Simulation summary

crystal, symmetry, method, electron energy at the onset of rapid impact ionization from G0W0 [eV], onset energy of fast impact ionization for holes (G0W0) [eV], hot-electron lifetime 15 eV above the conduction band edge (G0W0) [fs], calculated G0W0 band gap used for the impact ionization rates [eV], measured
cubic Y2Pb2O7, "Fd-3m, #227", G0W0 from r²SCAN, 8.3, 4.4, 1.33, 2.51, -
Ag2CdSiS4, Pmn21, G0W0 from r²SCAN, 7.4, 7.4, 0.68, 2.40, "band gap = 2.56 eV (powder, diffuse reflectance)"
trigonal TiCaTeO6, "P312, #149", G0W0 from r²SCAN, 9.7, 8.6, 1.81, 5.11, -